At the DFT-PBE level, tetragonal Rh2Ni7Cu19 (space group No. 99) shows a lattice parameter along the a axis of 3.647 angstrom and a unit cell dimension c of 24.93 angstrom.
At the DFT-r2SCAN level, orthorhombic Sr3ZrHfTiO9 (space group No. 38) (at 6 GPa) shows a lattice parameter along the a axis of 4.022 angstrom, a b of 5.671 angstrom, a unit cell dimension c of 17.06 angstrom, a ρ of 6.183 g/cm^3, a mean NN distance of 2.115 angstrom and a minimum distance from Sr to its nearest neighbors of 2.648 angstrom.
At the DFT-PBE level, tetragonal BaFe2As2 (+1% axial strain in the [110] direction) (remark: doubtful) shows a lattice parameter along the a axis of 3.984 angstrom, a unit cell dimension c of 12.51 angstrom, a ρ of 6.675 g/cm^3, a mean NN distance of 2.539 angstrom, a minimum distance from As to its nearest neighbors of 2.323 angstrom and a maximum first-shell As–neighbour separation r_max of 2.323 angstrom. Experimentally, unstrained BaFe2As2 (tetragonal ThCr2Si2-type, I4/mmm) has a = 3.962, c = 13.017 Å (powder, 297 K, X-ray diffraction).
At the DFT-PBE level, h-MgO (space group P63/mmc) (-1.6% biaxial strain in the (11-20) plane) shows a lattice parameter along the a axis of 3.491 angstrom, a unit cell dimension c of 4.163 angstrom, a ρ of 2.997 g/cm^3, a mean NN distance of 2.031 angstrom, a minimum distance from Mg to its nearest neighbors of 2.031 angstrom and a maximum first-shell Mg–neighbour separation r_max of 2.081 angstrom. Experiment gives unstrained MgO (Fm-3m) a density of 3570 kg/m³, or 3.57 g/cm³ (323 to 373 K).
According to DFT-PBE, CoNiO2 (space group R-3m) (-3.6% biaxial strain in the (0001) plane) has a lattice parameter along the a axis of 2.807 angstrom, a unit cell dimension c of 15.74 angstrom, a ρ of 6.936 g/cm^3, a mean NN distance of 2.077 angstrom, a minimum distance from Co to its nearest neighbors of 2.101 angstrom and a maximum first-shell Co–neighbour separation r_max of 2.101 angstrom.
At the DFT-PBEsol level, trigonal MgZnO2 (space group No. 156) shows a lattice parameter along the a axis of 3.265 angstrom, a unit cell dimension c of 20.55 angstrom, a ρ of 4.260 g/cm^3, a mean NN distance of 1.973 angstrom, a minimum distance from Mg to its nearest neighbors of 1.962 angstrom and a maximum first-shell Mg–neighbour separation r_max of 1.990 angstrom.
At the DFT-PBEsol level, orthorhombic NaNO2 (space group No. 44) shows a lattice parameter along the a axis of 3.547 angstrom, a b of 5.418 angstrom, a unit cell dimension c of 5.522 angstrom, a ρ of 2.159 g/cm^3, a mean NN distance of 1.566 angstrom and a minimum distance from O to its nearest neighbors of 1.267 angstrom. Measurements on it find a = 3.665, b = 5.358, c = 5.67 Å (diffraction, on the paper's own axes) and a density of 2.168 g/cm³ (β, 298 K).
At the DFT (LDA) level, orthorhombic In4P3As (space group No. 38) shows a lattice parameter along the a axis of 4.153 angstrom, a b of 8.308 angstrom, a unit cell dimension c of 11.75 angstrom, a ρ of 5.138 g/cm^3 and a mean NN distance of 2.532 angstrom.
According to DFT-PBEsol, orthorhombic Ta2WMo2 (space group No. 69) has a lattice parameter along the a axis of 3.175 angstrom, a b of 4.566 angstrom, a unit cell dimension c of 22.44 angstrom, a ρ of 15.06 g/cm^3, a mean NN distance of 2.714 angstrom and a minimum distance from W to its nearest neighbors of 2.686 angstrom.
At the DFT-PBEsol level, W2MoGeSi5 (space group I4mm) shows a lattice parameter along the a axis of 3.217 angstrom, a unit cell dimension c of 23.66 angstrom, a ρ of 9.177 g/cm^3 and a mean NN distance of 2.598 angstrom.
According to DFT-PBE, zinc-blende ZnTe (at 4 GPa) has a lattice parameter along the a axis of 6.024 angstrom, a ρ of 5.863 g/cm^3, a mean NN distance of 2.609 angstrom, a minimum distance from Zn to its nearest neighbors of 2.609 angstrom, a maximum first-shell Zn–neighbour separation r_max of 2.609 angstrom and a volume strain ε_V of -7.387 %. In the lab, ZnTe (F-43m) at ambient pressure shows a = 6.104 Å (300 K). In the lab, ZnTe (cubic, F-43m) at ambient pressure shows a density of 5.636 g/cm³ (single crystal, 298 K).
At the DFT-PBEsol level, rhombohedral LiMoSO (space group No. 160) (at 5 GPa) shows a lattice parameter along the a axis of 2.939 angstrom, a unit cell dimension c of 18.02 angstrom, a ρ of 5.579 g/cm^3, a mean NN distance of 2.116 angstrom, a minimum distance from O to its nearest neighbors of 1.952 angstrom and a maximum first-shell O–neighbour separation r_max of 2.205 angstrom.